DFT results

- CoPS (Pmn21), +2% uniaxial strain along [100]: PET-OMat-S (machine-learned potential) lowest optical phonon at the zone centre (negative if imaginary) 186.8 cm⁻¹
- As4Bi3O16Sc (P2): SevenNet-0 (machine-learned potential) energy of formation -1.54 eV/atom
- Pb3Si2Sn3 (P3m1): SCAN+rVV10 energy of formation 0.22 eV/atom
- F6MoZn (R-3): DFT-PBEsol volume 13.6 Å³/atom
- Ge2W (P6_222): SG4 energy of formation -0.02 eV/atom
- SeTi (P6_3/mmc): HISS (remark: without LO-TO splitting) top optical phonon 291 cm-1
- BrCaO (C2/m): DFT-PBEsol elastic Debye temperature 169.4 K
- Fe2PdPt (P4/mmm), +1.6% (001) biaxial strain: DFT (r2SCAN) density of states within about 0.2 eV of the Fermi level 0.649 states/eV per atom, mean Fermi velocity 4.404 10⁵ m/s, spin polarisation near the Fermi level -65.09 %, largest spin moment on one atom 3.312 μB, energy relative to the unstrained cell 6.289 meV/atom, mean in-plane stress, positive in tension 4.338 GPa
- Na2CdBr4 (Cmmm): PBEsol+D3(BJ) (remark: without LO-TO splitting) top optical phonon 207 cm-1
- SSe5Zr3 (P3m1), +2% (0001) biaxial strain: DFT (LDA) (remark: doubtful: the gap is so narrow that the bands may be crossed or inverted) calculated smallest direct gap 0.614 eV
- CsCl-type InRh (Pm-3m), -0.8% (110) biaxial strain: DFT (LDA) volume 15.8 Å³/atom; vs experimental value: unstrained InRh (Pm-3m): volume 16.32 Å³/atom (diffraction)
- wurtzite CdTe, -0.75% (11-20) biaxial strain: DFT-PBEsol calculated band gap 0.67 eV; vs experimental value: CdTe (P63mc): band gap 1.47 eV (film, UV-Vis absorption)
- ClF6Na (R-3): DFT-PBEsol (remark: without LO-TO splitting) top optical phonon 587 cm-1
- Br2Cl4Cs2Mn (I4/mmm): DFT-PBEsol shear modulus (Hill average) 6.42 GPa, Young's modulus (Hill average) 16.24 GPa, elastic constant C11 22.83 GPa, elastic constant C12 5.80 GPa, elastic constant C13 7.86 GPa, elastic constant C33 15.41 GPa
- CaGaLaSi (Amm2): DFT-PBEsol (remark: without LO-TO splitting) top optical phonon 288 cm-1
- MgNi3WZn (I4/mmm): DFT (LDA) density of states within about 0.4 eV of the Fermi level 0.540 states/eV per atom
- Cd5Zn (P-6m2): mBEEF (remark: doubtful: it relaxed to a cell whose proportions differ from the given one's by over 8%) calculated band gap 0.00 eV
- Cd4MgSSe4 (R3m): PET-OMAD-S (machine-learned potential) shear modulus (Hill average) 14.41 GPa, Young's modulus (Hill average) 39.55 GPa, elastic constant C11 75.54 GPa, elastic constant C12 41.78 GPa, elastic constant C13 37.26 GPa, elastic constant C33 79.81 GPa
- InN2SSc4 (P-6m2): DFT (LDA) volume 15.0 Å³/atom
- M'-type O4TaY, +2% (100) biaxial strain: DFT (r2SCAN) longest distance from Y to its first shell of neighbours 2.610 Å, strain normal to the (100) plane -1.320 %
- Al6As5N (P31m): DFT (r2SCAN) bulk modulus 89 GPa
- CSi2Sn5 (Cmm2): MACE-MPA-0 (machine-learned potential) (remark: doubtful: it relaxed to a cell whose proportions differ from the given one's by over 8%) bulk modulus 55 GPa
- Mg2Pd (I4/mmm): BEEF-vdW volume 18.4 Å³/atom
- Zn5NiO6 (C2/m): r²SCAN+rVV10 volume 9.5 Å³/atom
- Cu2GeSr (R-3m): N12 energy of formation -0.22 eV/atom
- AlLuMgY (F-43m): PET-OMAD-S (machine-learned potential) (remark: without LO-TO splitting) top optical phonon 239 cm-1
- IrKS2 (P-3m1): DFT-PBEsol hole mass (harmonic mean over directions) 0.909 m_e, shear modulus (Hill average) 41.69 GPa, Young's modulus (Hill average) 106.2 GPa, elastic constant C11 165.6 GPa, elastic constant C12 59.48 GPa
- HfN2Ti2Zr (Pm): r²SCAN+SOC volume 14.0 Å³/atom
- Li2S3SeTa2 (P3m1): hybrid DFT (HSE06) calculated band gap 1.12 eV
- ScCd2 (P6/mmm), on the lattice of ScZn2: DFT (r2SCAN) density of states within about 0.2 eV of the Fermi level 0.629 states/eV per atom, mean Fermi velocity 5.011 10⁵ m/s
- AsMnOSc (P4/nmm), +1% (001) biaxial strain: PBEsol+SOC net moment 0.45 μB/atom
- Ag2Ca3Cu (P4/mmm): DFT (r2SCAN) phonon-limited resistivity at 300 K 12.9 μΩ cm